compound; symmetry; theory; result; measured
Ag1 Bi1 Cl2 S1; Cmcm; PET-OMAD-S (machine-learned potential); mean atomic volume 23 Å³ per atom; volume = 24.02 Å³/atom (diffraction)
Cs1 Lu1 Se1 Te1; R3m; r²SCAN+D3(BJ)-ATM+SOC; electron effective mass 0.43 mₑ; -